DFT results

## cubic perovskite BaO3Ti, at 16 GPa
LDA results
volume per atom: 11 Å³ per atom
experiment: BaO3Ti (Pm-3m) at ambient pressure: volume 12.87 Å³/atom (diffraction)